Simulation summary

Compound & Symmetry & System & observed & Functional & Remark & Result \\
\hline
YbBi$_2$O$_4$I & P4/mmm, #123 & neutral I-on-Yb antisite ($\mathrm{I_{Yb}}$), 32-atom cell & - & r2SCAN meta-GGA & - & mean outward relaxation of the nearest neighbours around the defect -0.066 Å; max. displacement of host atoms 0.081 Å \\
TiCu$_2$Al$_4$ & R3m, #160 & Ti-site Zr ($\mathrm{Zr_{Ti}}$), 1 in 4 & - & GGA-PBEsol & - & ΔE$_{sub}$ 0.29 eV \\
VGeO$_4$ & I$\bar{4}$, #82 & - & - & HISS & - & calculated E$_{LUMO}$ − E$_{HOMO}$ 4.074 eV; maximum site-projected spin moment 0.812 Bohr magnetons \\
MnPtGe & P-6m2 & - & - & MACE-MPA-0 (machine-learned potential) & - & bulk elastic modulus 134 GPa \\
La$_2$PtGa & P2$_1$/m, #11 & - & - & SG4 & doubtful: it includes the strain energy of another functional's geometry & heat of formation -0.78 eV atom⁻¹ \\
zinc indium selenide (ZnIn$_2$Se$_4$) & Cm, #8 & - & ZnIn2Se4 (I-4): volume = 26.60 Å³/atom (diffraction) & MACE-MPA-0+D3(BJ) (machine-learned potential) & - & volume 26.7 Å^3/atom \\
(001)-oriented TaPt$_2$ surface & I4/mmm, #139 & 12.6 Å film & - & HSE06 hybrid DFT & - & mean density of states in a window of roughly ±0.2 eV centred on E$_F$ 0.401 states/eV per atom \\
LiO2Cl & - & Br substituting for Cl in a sheet, 1 in 8 & - & MS2 & doubtful & E$_{vac}$ − E$_{VBM}$ 5.43 eV \\
(100)-oriented MgSc$_2$Sn$_2$ surface & P4/mbm, #127 & 3.7 Å film & - & HSE06 hybrid DFT & doubtful: it includes the strain energy of another functional's geometry & surface energy per unit area 1.18 J/m^2 \\
NaAg$_2$PS$_4$ & I$\bar{4}$2m, #121 & neutral Ag-on-Na antisite ($\mathrm{Ag_{Na}}$), 32-atom cell & - & HSE06 hybrid DFT & - & calculated widest DOS gap near the Fermi level E$_F$ 2.188 eV; calculated E$_{LUMO}$ − E$_{HOMO}$ 2.188 eV \\
Ti$_5$In$_6$ & C2/m, #12 & Ti-site Nb ($\mathrm{Nb_{Ti}}$) (site 2 of 3), 1 in 15 & - & HSE06 hybrid DFT & - & mean density of states in a window of roughly ±0.4 eV centred on E$_F$ 0.482 states/eV per atom \\
TaVB4 & P6/mmm & (11-20) surface, 4.6 Å film & - & HSE06 hybrid DFT & - & mean density of states in a window of roughly ±0.2 eV centred on E$_F$ 0.294 states/eV per atom \\
(110)-oriented CrCo$_4$ surface & I4/m, #87 & 11.6 Å film & - & r2SCAN meta-GGA & doubtful & work function 4.53 eV \\
(100)-oriented LaCN$_2$F surface & Cmcm, #63 & 5.8 Å film & - & HSE06 hybrid DFT & - & calculated direct gap E$_g$,dir 4.302 eV \\
(110)-oriented CuAlGe surface & F$\bar{4}$3m, #216 & 10.1 Å film & - & PET-MAD-S 1.6 (machine-learned potential) & - & surface energy per unit area 1.02 J/m^2 \\
BaMnWO$_6$ & P312, #149 & neutral Ba self-interstitial ($\mathrm{Ba_{i}}$), 27-atom cell & - & GGA-PBEsol & - & cell spin magnetic moment 11 Bohr magnetons; maximum site-projected spin moment 4.033 Bohr magnetons \\
(010)-oriented GeSiN$_2$O surface & Cc, #9 & 8.5 Å film & - & DFT-LDA & doubtful: it includes the strain energy of another functional's geometry & surface energy per unit area 2.08 J/m^2 \\
CoPdO3 & R-3 & neutral Co interstitial, 40-atom cell, from the pure elements & - & GGA-PBEsol & - & E$_f$ 1.64 eV \\
Y$_2$Cu$_4$AlGe$_3$ & C222, #21 & - & - & r2SCAN meta-GGA & - & mean density of states in a window of roughly ±0.4 eV centred on E$_F$ 0.298 states/eV per atom \\
Ta4Mn6NiAu & P-3m1 & - & - & HSE06 hybrid DFT & - & volume 13.4 Å^3/atom \\
niobium(III) oxide (Nb$_2$O$_3$) & R$\bar{3}$, #148 & (10$\bar{1}$1) surface plane, 12.5 Å film & - & vdW-DF3-opt2 & - & calculated direct gap E$_g$,dir 0.447 eV \\
(0001)-oriented Ti$_4$Co$_3$ surface & P6$_3$/m, #176 & 6.3 Å film & - & GGA-PBEsol & - & surface energy per unit area 2.32 J/m^2 \\
Ba$_2$MgAu$_6$Si & R$\bar{3}$m, #166 & - & - & r2SCAN meta-GGA & - & volume 24.5 Å^3/atom \\
Mg$_5$Sn$_2$ & Ibam, #72 & - & - & OFR2 & doubtful: it includes the strain energy of another functional's geometry & heat of formation -0.13 eV atom⁻¹ \\